Formula; Space group; Method; Magnetic moment [μB/atom]; experimental value
CrGeIrO6; P42nm; r2SCAN+U; 0.11; -
K4NaHg3F12; Im-3m; DFT (r2SCAN); 0.05; -
Rb2TlPa3Se8; Cm; r2SCAN+rVV10; 0.00; -
Sr3RhTi2O9; P4/mmm; DFT (r2SCAN); 0.07; -
Sr2TiF7; P21/c; r2SCAN+U; 0.10; -
FePt4; I4/m; DFT (r2SCAN); 0.96; -
RbK2MnH6; Fm-3m; DFT (r2SCAN); 0.00; -
Y6IrI10; P-1; r2SCAN+rVV10; 0.06; -
Fe3(PO4)2(OH)3; Pbcn; r2SCAN+U; 0.00; -
TaCoRuSn; F-43m; DFT (r2SCAN); 0.50; -
MnBr2 (manganese bromide); P-3m1; r2SCAN+U+rVV10; 0.00; -
Mn2CoSb; Imm2; DFT (r2SCAN); 0.00; Mn2CoSb (F-43m): saturation moment per atom 0.98 μB (polycrystal, 5 K, SQUID)
C10H14CoN2O10P2; P21/c; r2SCAN+rVV10; 0.08; -
YbAu3Al7; R-3c; DFT (r2SCAN); 0.00; -
Zr6VBi2; P-62m; DFT (r2SCAN); 0.00; -
Sr3PtI3; P21/m; r2SCAN+rVV10; 0.10; -
NaTlNbCl6; P-31c; r2SCAN+rVV10; 0.11; -
SrBi2FeO6; R3; r2SCAN+U; 0.40; -
YMnSi; P4/nmm; DFT (r2SCAN); 0.00; -
MnAu4Zn7; P-1; DFT (r2SCAN); 0.00; -
CoAgAl2; P4/mmm; DFT (r2SCAN); 0.00; -
La5Y2In4; P2/m; DFT (r2SCAN); 0.00; -
Mg2VPd9; P4/mmm; DFT (r2SCAN); 0.00; -
NaTl3Mn2Cl9; P-3m1; r2SCAN+U+rVV10; 0.60; -